First-principles data

## MoVZrSi6 (No. 3)
DFT (PBEsol) results
density of states within about 0.2 eV of the Fermi level: 0.367 states/eV per atom

## Mo3ReS4Se4 (Pm), +1.2% biaxial strain in the (001) plane
DFT (PBE) results
computed band gap: 0.0 eV

## Ga<sub>6</sub>N<sub>5</sub>P (P3m1)
PBE+D3 results
density of states within about 0.4 eV of the Fermi level: 0.044 states/eV per atom

## CoPt2PdSi4 (Pm), -1% biaxial strain in the (100) plane
DFT (PBE) results
volume: 14 Å³ per atom

## AuO<sub>2</sub> (Fm-3m)
DFT (PBEsol) results
formation energy: 0.4 eV per atom

## ZnIn<sub>2</sub>HfO<sub>6</sub> (R-3)
SevenNet-l3i5 (machine-learned potential) results
elastic constant C44: 49.41 GPa
Poisson's ratio (Hill average): 0.324
longitudinal speed of sound in a polycrystal: 5.256 km/s
transverse speed of sound in a polycrystal: 2.681 km/s
elastic Debye temperature: 380.5 K

## 4H-GeC (P6<sub>3</sub>mc), -1% biaxial strain in the (0001) plane
GFN1-xTB (tight binding) results
hole mass (harmonic mean over directions): 0.586 m_e
energy relative to the unstrained cell: 3.038 meV/atom
mean in-plane stress, positive in tension: -3.995 GPa

## Li<sub>4</sub>NCl (R-3m), -2% biaxial strain in the (0001) plane
DFT (PBEsol) results
lowest optical phonon at the zone centre (negative if imaginary): 142.6 cm⁻¹
mean electronic relative permittivity: 4.138

## Fe<sub>3</sub>Co<sub>3</sub>Si<sub>2</sub> (R3m)
DFT (PBEsol) results
density of states within about 0.2 eV of the Fermi level: 0.461 states/eV per atom
spin polarisation near the Fermi level: -4.38 %
largest spin moment on one atom: 2.675 μB

## SiV2MoO10, sheet, +3% uniaxial strain in its plane, at right angles to a shortest lattice vector
DFT (PBEsol) results
ionization potential: 8.2 eV

## Ba<sub>2</sub>HfZrO<sub>6</sub> (P4/mmm), +2.25% uniaxial strain along [001], other dimensions held
DFT (PBE) results
energy relative to the unstrained cell: 6.504 meV/atom
uniaxial stress, positive in tension: 5.905 GPa

## K4BiAsCl12 (R-3m)
DFT (PBEsol) results
volume: 28 Å³ per atom

## ScGa2BN4 (Pm)
DFT (PBE) results
density: 4.786 g/cm³
mean distance to the nearest neighbour: 1.776 Å
lattice constant a: 5.055 Å
lattice constant b: 3.166 Å
lattice constant c: 5.450 Å
β of the conventional cell: 91.86 °

## BeCd<sub>3</sub>S<sub>2</sub>Se<sub>2</sub> (P3m1)
DFT (PBEsol) results
elastic constant C13: 44.80 GPa
elastic constant C33: 123.4 GPa
elastic constant C44: 15.12 GPa
Poisson's ratio (Hill average): 0.363
longitudinal speed of sound in a polycrystal: 4.098 km/s
transverse speed of sound in a polycrystal: 1.901 km/s

## Mn<sub>6</sub>RuPd (P-6m2), +1.5% biaxial strain in the (0001) plane
SCAN results
density of states within about 0.2 eV of the Fermi level: 1.115 states/eV per atom

## TaMoSe<sub>4</sub> (P2/m)
rev-vdW-DF2 results
mean distance from the Mo site to its 6 nearest neighbours: 2.570 Å

## NaCd<sub>4</sub>P<sub>3</sub> (R-3m)
DFT (PBEsol) results
remark: without LO-TO splitting
highest zone-center phonon frequency: 266 cm⁻¹

## Ni (Fm-3m)
r2SCAN meta-GGA results
elastic constant C12: 181.8 GPa
elastic constant C44: 146.3 GPa
largest spin moment on one atom: 0.721 μB
Poisson's ratio (Hill average): 0.296
longitudinal speed of sound in a polycrystal: 6.309 km/s
transverse speed of sound in a polycrystal: 3.396 km/s
lab value: C12 = 147.3 GPa (single crystal, 293 K, adiabatic), C44 = 124.7 GPa (cubic, single crystal, 298 K), ordered moment = 0.6 μB (for Ni, reduced to saturation at 0 K), Poisson's ratio = 0.31 (polycrystal, 295 K), longitudinal speed of sound = 5.6 km/s (approximate), transverse speed of sound = 3.13 km/s

## MoSeTe, sheet
rSCAN results
remark: doubtful
electron affinity: 4.5 eV

## SnV<sub>2</sub>S<sub>6</sub>, freestanding sheet
DFT (PBE) results
work function: 5.9 eV

## TaMnB<sub>2</sub> (Amm2)
DFT (PBEsol) results
density: 11.01 g/cm³
mean distance to the nearest neighbour: 2.035 Å
lattice constant a: 3.025 Å
lattice constant b: 3.156 Å
lattice constant c: 8.141 Å
mean distance from the Ta site to its 7 nearest neighbours: 2.330 Å

## WReTe4, sheet
DFT-LDA results
computed band gap: 0.0 eV

## SnGe (Pmma), +2.25% shear strain between [100] and [010]
PW91 results
computed band gap: 0.0 eV

## Bi<sub>2</sub>OSBr<sub>2</sub> (P-4m2)
MACE-MPA-0+D3(BJ) (machine-learned potential) results
lowest optical phonon at the zone centre (negative if imaginary): -92.66 cm⁻¹

## CaH4ZnO4, sheet, +1% biaxial strain in its plane
HSE06@PBE results
electron affinity: 1.3 eV

## In<sub>4</sub>Se<sub>3</sub>S (P-6m2)
r2SCANh results
remark: doubtful: it includes the strain energy of another functional's geometry
energy relative to the P3m1 order with 17% unlike pairs: 0.380 meV/atom

## CuO<sub>2</sub> (Fd-3m), at 8 GPa
r2SCAN meta-GGA results
net magnetic moment: 0.3 μB per atom

## Sn<sub>2</sub>Ge<sub>3</sub>SeTe<sub>4</sub> (Cm)
DFT (PBEsol) results
volume: 28 Å³ per atom

## In<sub>4</sub>NPAs<sub>2</sub> (P-42m)
GFN1-xTB (tight binding) results
remark: without LO-TO splitting
highest zone-center phonon frequency: 376 cm⁻¹

## CsO<sub>3</sub>Cl (Pnma)
DFT (PBEsol) results
formation energy: -0.9 eV per atom
lab value: CsO3Cl (R3m): formation enthalpy = -395.8 kJ/mol (single crystal, 298 K)

## TaWCN (R3m)
DFT (PBE) results
volume: 11 Å³ per atom

## fluorite-type PtGa2 (Fm-3m), -0.8% biaxial strain in the (001) plane
r2SCAN meta-GGA results
computed band gap: 0.0 eV
lab value: unstrained PtGa2 (CaF2 type, Fm-3m): band gap = 0 eV (a metal, no gap)